Calculated properties

half-Heusler TiPtGe [F-43m, no. 216], Be-on-Pt substitution (BePt), on 1 of 8 sublattice sites | HSE06 | computed largest eigenvalue gap in the neighborhood of the Fermi level 0.639 eV | computed highest occupied to lowest unoccupied eigenvalue gap 0.419 eV | net spin magnetic moment per cell 2 μB | highest spin moment of any atom 0.305 μB
thortveitite-type In2Ge2O7 [C2/m], Ag substituting for Ge, 1 in 6 | HSE06 | computed largest eigenvalue gap in the neighborhood of the Fermi level 1.610 eV | computed highest occupied to lowest unoccupied eigenvalue gap 1.610 eV | net spin magnetic moment per cell 1 μB | highest spin moment of any atom 0.586 μB [observed: undoped In2Ge2O7 (C2/m): band gap = 4.43 eV]
SiO2 [P212121], Mg substituting for Si (site 2 of 2), 1 in 16 | DD-RSH-CAM | computed largest eigenvalue gap in the neighborhood of the Fermi level 4.703 eV | computed highest occupied to lowest unoccupied eigenvalue gap 3.958 eV | net spin magnetic moment per cell 2 μB | highest spin moment of any atom 0.734 μB [observed: undoped SiO2 (amorphous, fused silica): band gap = 9.0 eV (298 K)]
YInSe3 [P3m1, no. 156] | M05-2X | computed largest eigenvalue gap in the neighborhood of the Fermi level 4.026 eV | computed highest occupied to lowest unoccupied eigenvalue gap 4.026 eV
FrNa2SbS4 [I-42m] | r²SCAN+rVV10 | computed largest eigenvalue gap in the neighborhood of the Fermi level 2.716 eV | computed highest occupied to lowest unoccupied eigenvalue gap 2.716 eV
TiN3Cl3 [P-1, no. 2] | HSE06+D3 | computed largest eigenvalue gap in the neighborhood of the Fermi level 3.688 eV | computed highest occupied to lowest unoccupied eigenvalue gap 3.688 eV
LaY3Sc4O12 [Pm, no. 6], Al-on-Sc substitution (AlSc) (site 2 of 2), on 1 of 8 sublattice sites | WC | computed largest eigenvalue gap in the neighborhood of the Fermi level 4.238 eV | computed highest occupied to lowest unoccupied eigenvalue gap 4.238 eV
CaSnBr4 [C2/m, no. 12], neutral Ca self-interstitial (Ca_{i}), 36-site supercell | HSE06 (remark: doubtful) | computed largest eigenvalue gap in the neighborhood of the Fermi level 1.680 eV
CdHgZnS3 [P1], neutral S vacancy (site 4 of 4), 24-atom cell | rev-vdW-DF2 | computed largest eigenvalue gap in the neighborhood of the Fermi level 0.845 eV | computed highest occupied to lowest unoccupied eigenvalue gap 0.845 eV
CdZnSeTe [P1, no. 1] | r²SCAN+D3(BJ)-ATM | computed largest eigenvalue gap in the neighborhood of the Fermi level 1.032 eV | computed highest occupied to lowest unoccupied eigenvalue gap 1.032 eV
MgMoF6 [C2/m, no. 12], S-on-F substitution (SF) (site 1 of 2), on 1 of 24 sublattice sites | PBE0 (remark: doubtful) | computed largest eigenvalue gap in the neighborhood of the Fermi level 3.113 eV
β-selenium(IV) oxide [Pmc2_1, no. 26], As-on-Se substitution (AsSe) (site 1 of 2), on 1 of 8 sublattice sites | B3PW91 | computed largest eigenvalue gap in the neighborhood of the Fermi level 2.741 eV | computed highest occupied to lowest unoccupied eigenvalue gap 1.944 eV | net spin magnetic moment per cell 1 μB | highest spin moment of any atom 0.254 μB
BeZn3Se4 [P-43m, no. 215], Te-on-Se substitution (TeSe), on 1 of 16 sublattice sites | LDA | computed largest eigenvalue gap in the neighborhood of the Fermi level 1.575 eV | computed highest occupied to lowest unoccupied eigenvalue gap 1.575 eV
YScInN3 [P4/nmm, no. 129] | HSE06 | computed largest eigenvalue gap in the neighborhood of the Fermi level 1.661 eV | computed highest occupied to lowest unoccupied eigenvalue gap 1.661 eV
MgZn6O7 [Imm2, no. 44], neutral Zn vacancy (VZn) (site 2 of 3), 28-site supercell | PBEsol (remark: doubtful: the moment doesn't fit the electron count, so bands are partly filled on this k-mesh) | computed largest eigenvalue gap in the neighborhood of the Fermi level 0.927 eV | computed highest occupied to lowest unoccupied eigenvalue gap 0.000 eV
silver aluminum disulfide [P3m1, no. 156] | HSE06 | computed largest eigenvalue gap in the neighborhood of the Fermi level 2.856 eV | computed highest occupied to lowest unoccupied eigenvalue gap 2.856 eV [observed: AgAlS2 (I-42d): band gap = 3.13 eV (single crystal, room-temperature gap)]
Ca4NBiSe [Cmcm, no. 63] | HSE06 | computed largest eigenvalue gap in the neighborhood of the Fermi level 1.548 eV | computed highest occupied to lowest unoccupied eigenvalue gap 1.548 eV
orthorhombic silicon(IV) selenide [Ibam, no. 72], Cu-on-Si substitution (CuSi), on 1 of 12 sublattice sites | DD-RSH-CAM (remark: doubtful) | computed largest eigenvalue gap in the neighborhood of the Fermi level 1.534 eV [observed: undoped SiSe2 (phase not stated): band gap = 2.4 eV]
La3SO3 [R-3, no. 148], neutral interstitial Cu (Cu_{i}), 28-site supercell | HSE06 (remark: doubtful: a hybrid seldom loses a moment, so this one has probably kept a false state from its start) | computed largest eigenvalue gap in the neighborhood of the Fermi level 2.351 eV | computed highest occupied to lowest unoccupied eigenvalue gap 0.000 eV | net spin magnetic moment per cell 0.125 μB | highest spin moment of any atom 0.031 μB
dimagnesium silicate [P-3m1, no. 164], H-on-O substitution (HO) (site 1 of 2), on 1 of 24 sublattice sites | r2SCAN | computed largest eigenvalue gap in the neighborhood of the Fermi level 3.401 eV | computed highest occupied to lowest unoccupied eigenvalue gap 1.721 eV [observed: undoped Mg2SiO4 (forsterite, Pnma): optical gap = 7.5 eV (single crystal, onset of absorption, possibly excitonic, band gap may be higher, optical transmission)]
FeAlF6 [R-3], neutral Al vacancy, 32-atom cell | HSE06 | computed largest eigenvalue gap in the neighborhood of the Fermi level 3.561 eV | computed highest occupied to lowest unoccupied eigenvalue gap 3.561 eV | net spin magnetic moment per cell 17 μB | highest spin moment of any atom 4.308 μB
Fr2PdSe2 [Immm], Cl substituting for Se, 1 in 14 | MN15 | computed largest eigenvalue gap in the neighborhood of the Fermi level 2.700 eV | computed highest occupied to lowest unoccupied eigenvalue gap 2.700 eV | net spin magnetic moment per cell 1 μB | highest spin moment of any atom 0.479 μB
ordered Ge0.5Si0.5O2 [Cmmm, no. 65] | B1WC | computed largest eigenvalue gap in the neighborhood of the Fermi level 4.983 eV | computed highest occupied to lowest unoccupied eigenvalue gap 4.983 eV
In4Ga2AlAs7 [Cm] | HSE06 | computed largest eigenvalue gap in the neighborhood of the Fermi level 0.546 eV | computed highest occupied to lowest unoccupied eigenvalue gap 0.546 eV
Bi6As2SbS11 [P1], close pair | PBE0-1/3 (remark: doubtful: the cells may differ in a second way, such as a distortion that only some of them made, so their differences needn't come from the stated change) | computed largest eigenvalue gap in the neighborhood of the Fermi level 1.835 eV | computed highest occupied to lowest unoccupied eigenvalue gap 1.835 eV
ordered InSe0.875S0.125 [P3m1, no. 156], neutral S antisite on the Se site (SSe) (site 5 of 7), 48-site supercell | HSE06+D3(BJ) | computed largest eigenvalue gap in the neighborhood of the Fermi level 1.169 eV | computed highest occupied to lowest unoccupied eigenvalue gap 1.169 eV
ordered MgSe0.5Te0.5 [R3m, no. 160], Cl-on-Se substitution (ClSe), on 1 of 16 sublattice sites | HSE06 | computed largest eigenvalue gap in the neighborhood of the Fermi level 2.426 eV | computed highest occupied to lowest unoccupied eigenvalue gap 0.000 eV
caesium zirconate [Cmcm, no. 63], neutral O vacancy (VO) (3-fold site), 36-site supercell | HSE06 | computed largest eigenvalue gap in the neighborhood of the Fermi level 3.368 eV | computed highest occupied to lowest unoccupied eigenvalue gap 1.909 eV
Ga8TeSe3S4 [Pm, no. 6] | HSE06+D3(BJ) | computed largest eigenvalue gap in the neighborhood of the Fermi level 1.853 eV | computed highest occupied to lowest unoccupied eigenvalue gap 1.853 eV
Ni3V2O8 [Cmce], Bi substituting for Ni (site 1 of 2), 1 in 6 | DD-RSH-CAM | computed largest eigenvalue gap in the neighborhood of the Fermi level 1.647 eV | computed highest occupied to lowest unoccupied eigenvalue gap 0.416 eV | net spin magnetic moment per cell 9 μB | highest spin moment of any atom 1.846 μB [observed: undoped Ni3V2O8 (Kagome staircase, Cmce): band gap = 2.29 eV (single crystal, 300 K, optical absorption)]
In2GaAl5N8 [Cm, no. 8] | r²SCAN+D3(BJ)-ATM | computed largest eigenvalue gap in the neighborhood of the Fermi level 2.384 eV | computed highest occupied to lowest unoccupied eigenvalue gap 2.384 eV
γ-nickel(II) orthosilicate, Cl-on-O substitution (ClO), on 1 of 16 sublattice sites | HSE06 | computed largest eigenvalue gap in the neighborhood of the Fermi level 3.590 eV | net spin magnetic moment per cell 15 μB | highest spin moment of any atom 1.737 μB